Simulation summary

compound  symmetry  case  method  remark  result  lab value
monoclinic SnHf2SiO8  P2  -  DFT (LDA)  doubtful  directional harmonic mean hole mass ⟨1/mh*⟩⁻¹ 1.960 m0  -
hexagonal BeAl2P2S  P-6m2  lattice parameters set to BeSc2P2S values  rSCAN  -  me* 0.45 m0  -
tetragonal MgIn2Si2  P4mm  -  TPSS  doubtful: it includes the strain energy of another functional's geometry  enthalpy of formation 0.4 eV per atom  -
FePtNi6  P4/mmm  -  DFT-r2SCAN  -  net magnetization 1.0 μ_B/atom  -
trigonal SnSi3  P3m1  -  DFT-PBE  -  average volume per atom 24 Å^3/atom  -
tetragonal Ta2W2Mo  I4mm  +1% biaxial strain parallel to (001)  DFT-PBE  -  lattice parameter a 3.255 Å; c 16.05 Å; crystallographic density Dx 16.12 g/cm3; ⟨dNN⟩ 2.783 Å; smallest first-neighbour distance of tantalum 2.801 Å; longest center-to-vertex distance in the Ta coordination polyhedron 3.255 Å  -
B2 nickel monoaluminide  -  pressurized to 12 GPa  DFT-r2SCAN  -  lattice parameter a 2.805 Å; crystallographic density Dx 6.445 g/cm3; ⟨dNN⟩ 2.429 Å; smallest first-neighbour distance of nickel 2.429 Å; longest center-to-vertex distance in the Ni coordination polyhedron 2.429 Å; change in cell volume -5.793 %  NiAl (B2, Pm-3m) at ambient pressure: density 5.9 g/cm³ (approximate); NiAl (Pm-3m) at ambient pressure: a = 2.88 Å
orthorhombic silicon diselenide  -  +3% biaxial strain parallel to (100)  GW (G0W0@PBE)  -  computed Eg 3.2 eV  unstrained SiSe2 (phase not stated): band gap 2.4 eV
trigonal Sn2Ta4C3Ge3  P3m1  -  rev-vdW-DF2  -  enthalpy of formation 0.5 eV per atom  -
SnGeO2  P4mm  -  rVV10  -  directional harmonic mean hole mass ⟨1/mh*⟩⁻¹ 1.285 m0  -
trigonal VSnS2Se2  P3m1  +0.8% biaxial strain parallel to (0001)  rev-vdW-DF2  -  average volume per atom 22 Å^3/atom  -
PtReS2Se2  P3m1  -  DFT-PBEsol  doubtful: it includes the strain energy of another functional's geometry  enthalpy of formation -0.1 eV per atom  -
orthorhombic LiCr3O8  Pnnm  uniaxial strain ε = +1% along [001]  DFT-PBEsol  not the ground state  net magnetization 0.2 μ_B/atom  -
MgCd3Zn4O8  P3m1  -0.5% uniaxial strain along [0001]  DFT-PBE  -  lattice parameter a 3.404 Å; c 22.32 Å; crystallographic density Dx 5.569 g/cm3; ⟨dNN⟩ 2.028 Å; smallest first-neighbour distance of cadmium 2.177 Å; longest center-to-vertex distance in the Cd coordination polyhedron 2.238 Å  -
tetragonal Al2AsSb  P-4m2  uniaxial strain ε = -2% along [100]  DFT-r2SCAN  -  directional harmonic mean hole mass ⟨1/mh*⟩⁻¹ 0.226 m0; total energy per atom referenced to zero strain 3.358 meV per atom; σ_uniaxial (tensile > 0) -2.076 GPa  -
tetragonal Cr4SeTe3  P4mm  -  PBE+D3(BJ)  -  enthalpy of formation 0.0 eV per atom  -
PbWS3Se  P3m1  -  rev-vdW-DF2  -  DOS within ~0.2 eV of EF 0.679 states/eV per atom  -
trigonal CrMo2N3  P-3m1  -  MACE-MPA-0 (machine-learned potential)  -  enthalpy of formation -0.4 eV per atom  -
tetragonal TiNbO4  I-4m2  uniaxial strain ε = -0.75% along [100]  DFT-PBE  -  DOS within ~0.2 eV of EF 0.584 states/eV per atom; spin polarisation in the vicinity of the Fermi level 71.81 %; max. atomic spin moment ms 0.354 μB; total energy per atom referenced to zero strain 0.261 meV per atom; σ_uniaxial (tensile > 0) -0.879 GPa  -
rhombohedral InAlO3  R3m  -3% biaxial strain parallel to (11-20)  DFT-PBEsol  -  average volume per atom 11 Å^3/atom  -
cubic Mn3Fe3C  Fd-3m  -  DFT-PBE  -  max. atomic spin moment ms 2.330 μB  -
tetragonal RbInZr2O6  I-42m  pressurized to 2 GPa  MACE-MPA-0+D3(BJ) (machine-learned potential)  without LO-TO splitting  highest optical phonon frequency at Γ 756 1/cm  -
monoclinic CuCo2AlO4  C2/m  -  DFT-PBEsol  -  DOS within ~0.2 eV of EF 0.335 states/eV per atom  -
hexagonal indium phosphide (InP)  P-6m2  -  RPBE  -  DOS within ~0.2 eV of EF 0.501 states/eV per atom; average Fermi velocity 8.182 10⁵ m/s; energy difference ΔE with respect to the zincblende phase 446.8 meV per atom  -